Formula & Symmetry & Case & experiment & Theory & Remark & Result \\
\hline
MoPd3 & P63/mmc & - & - & rMS-RPBEl & - & calculated energy gap 0.00 eV \\
SrZnCdF6 & P312 & - & - & mBEEF & - & atomic volume 15.8 Å³/atom \\
CdSn & Pm-3m & - & - & DFT (r2SCAN) & - & atomic volume 25.2 Å³/atom \\
Ca2CdAsSb & Cmc21 & on the lattice of Ca2MgAsSb & - & DFT (LDA) & - & calculated energy gap 0.73 eV \\
hexagonal zinc telluride & P63mc & +3.38% shear strain between [1-100] and [11-20] & ZnTe (P63mc): band gap = 2.3 eV (nanostructure, micro-photoluminescence of single nanowires at room temperature) & M08-SO & - & calculated energy gap 3.63 eV \\
BaGa2H2 & P-3m1 & - & - & hybrid DFT (HSE06) & - & ΔHf -0.51 eV per atom \\
K2Mg2Si2O7 & P-31m & - & - & DFT (r2SCAN) & - & lowest optical-branch frequency at the BZ center (negative for an imaginary mode) 138.3 1/cm; mean phonon thermal conductivity κph at a temperature of 300 K 7.583 W/m-K; κL (⊥ c, 300 K) 6.542 W/m-K; κL along the c axis at 300 K 9.665 W/m-K; Tr(κL)/3 at 300 K with zero isotopic mass variance 7.687 W/m-K \\
TaVPt6 & Cmmm & - & - & r2SCAN+D3(BJ) & - & DOS within ~0.2 eV of EF 0.550 states/eV per atom; spin polarisation in the vicinity of the Fermi level 27.98 %; maximum local spin moment 1.475 μ_B \\
HfV3Ga2C2 & P3m1 & - & - & vdW-DF-cx & - & DOS within ~0.2 eV of EF 0.524 states/eV per atom \\
Ir6SiGe & I-42m & - & - & WC & - & ΔHf -0.24 eV per atom \\
tetragonal perovskite monostrontium ruthenate & I4/mcm & -1% biaxial strain in the (110) plane & SrRuO3 (Pnma): net moment = 0.324 μB/atom (roughly, extrapolated to 0 K, by SQUID magnetometry, on a single crystal) & WC & - & net magnetic moment μ 0.29 μB/atom \\
HgZn5S6 & C222 & - & - & Stillinger-Weber (force field) & without LO-TO splitting & top zone-centre optical mode 468 1/cm \\